Computed values

Sc3Ru2Au intermetallic (P4/mmm, #123); LDA; volume 16.3 Å³/atom
YCoAl5 intermetallic (P4/mmm, #123), +1% uniaxial strain parallel to [100]; HSE06; lowest optical phonon at the zone centre (negative if imaginary) 157.8 cm⁻¹
InAl3AsSb3 (R3m); PET-OMat-S (machine-learned potential); lowest optical phonon at the zone centre (negative if imaginary) 50.25 cm⁻¹
CaFe2Si2 (I4/mmm), -1% uniaxial strain along [100]; r2SCAN (remark: without LO-TO splitting); highest zone-center phonon frequency 370 cm-1
Ba3La intermetallic (P-6m2, #187); PBEsol; phonon-limited resistivity at 300 K 87.9 μΩ cm
LiScSnPbO6 (R3); SevenNet-l3i5 (machine-learned potential); shear modulus (Hill average) 55.54 GPa; Young's modulus (Hill average) 143.0 GPa; elastic constant C11 203.7 GPa; elastic constant C12 87.86 GPa; elastic constant C13 67.47 GPa; elastic constant C33 166.3 GPa
YScRhNi intermetallic (F-43m, #216); LDA; density of states within about 0.2 eV of the Fermi level 0.569 states/eV per atom; mean Fermi velocity 5.694 10⁵ m/s
chalcopyrite zinc germanium nitride; PBEsol; bulk modulus 183 GPa
TaAsO5 (P4/nmm, #129), -1.2% uniaxial strain parallel to [110]; PBEsol; calculated smallest direct gap 3.974 eV
LaFClI (R3m, #160), -0.75% equibiaxial strain in (0001); PBEsol+D3; volume 25.7 Å³/atom
CsKIn2O2 (Cm), +1.2% shear strain between [001] and [010]; HISS; calculated band gap 1.41 eV
Rh2CuAl9 intermetallic (P-3m1, #164); PBEsol+DMFT; largest lasting moment of a d shell in the paramagnet 0.044 μB; largest instantaneous moment of a d shell 1.131 μB; mass enhancement of the quasiparticles 1.024
MgZnLa4N4 (magnesium zinc lanthanum nitride) (Cmmm, #65); HSE06; transverse speed of sound in a polycrystal 3.171 km/s; elastic Debye temperature 394.9 K
Ba3WO6 (C2/m); r²SCAN+D3(BJ)-ATM; mean electron effective mass 0.76 m_e
KRbAl2O4 (potassium rubidium aluminum oxide) (I-4, #82); MACE-MPA-0 (machine-learned potential); volume 15.6 Å³/atom
gallium(II) sulfide (Pnnm, #58), +2% uniaxial strain parallel to [100]; HSE06; calculated smallest direct gap 2.849 eV; vs observed: unstrained GaS (P63/mmc): smallest direct gap 2.79 eV (powder, diffuse reflectance)